First-principles data

With MACE-MPA-0 (machine-learned potential), we obtain for Zr$_{4}$Pt$_{3}$NiGe$_{4}$ (No. 160) a bulk modulus K of 164 GPa. Calculations on NbTiAlC (No. 187) with PET-OMAD-S (machine-learned potential) yield a bulk modulus K of 147 GPa. When NbTiAlC (alloy, P63/mmc) is measured, the bulk modulus is 183 GPa (synchrotron XRD in diamond anvil cell). With DFT-PBE, we obtain for ZnGeCl6 (R-3) a bulk modulus K of 27 GPa. Calculations on ZrTiN$_{2}$ (No. 123) with DFT-PBE yield a bulk modulus K of 256 GPa. With MACE-MPA-0 (machine-learned potential), we obtain for Pb$_{2}$ZrNbO$_{6}$ (No. 160) a bulk modulus K of 113 GPa. Calculations on CoNi$_{2}$Cu$_{4}$ (No. 44) with MACE-MPA-0 (machine-learned potential) yield a bulk modulus K of 154 GPa. Calculations on In$_{2}$AlAs$_{3}$ (No. 119) with DFT-PBE yield a bulk modulus K of 54 GPa. With DFT-r2SCAN, we obtain for cubic STO a bulk modulus K of 189 GPa. In experiments on it, the bulk modulus is 173.3 GPa (cubic perovskite). With PET-OMAD-S (machine-learned potential), we obtain for CsGeClI$_{2}$ (No. 47) a bulk modulus K of 21 GPa. With PET-MAD-S 1.6 (machine-learned potential), we obtain for Sn$_{6}$C$_{5}$Ge (No. 146) a bulk modulus K of 109 GPa. Calculations on hexagonal niobium diboride with PET-MAD-S 1.6 (machine-learned potential) yield a bulk modulus K of 198 GPa. With MACE-MPA-0 (machine-learned potential), we obtain for ZrHf$_{3}$Si$_{4}$ (No. 7) a bulk modulus K of 158 GPa. With GFN1-xTB (tight binding), we obtain for Ga$_{5}$P$_{3}$As$_{2}$ (No. 160) a bulk modulus K of 64 GPa. Calculations on palladium (No. 225) with AM05 yield a bulk modulus K of 202 GPa. In experiments on Pd (Fm-3m), the bulk modulus is 184 GPa (fcc). Calculations on Ti$_{2}$WMoC$_{4}$ (No. 12) with PET-MAD-S 1.6 (machine-learned potential) yield a bulk modulus K of 261 GPa. With SevenNet-l3i5+D3(BJ) (machine-learned potential), we obtain for InSc3O6 (R3) a bulk modulus K of 173 GPa.